SCAN+rVV10 predicts that α-SnS (Pnma) (-2.25% uniaxial strain along [010]) has a calculated min. direct gap of 1.250 eV. When unstrained SnS (alpha-SnS, orthorhombic Pnma) is measured, the smallest direct gap is 1.3 eV (single crystal, 300 K, spectroscopic ellipsometry).
DFT-HSE06 gives yttrium(III) sulfide (No. 167) a calculated min. direct gap of 3.693 eV. Experiment gives Y2S3 (monoclinic, P21/m) a band gap of 2.58 eV.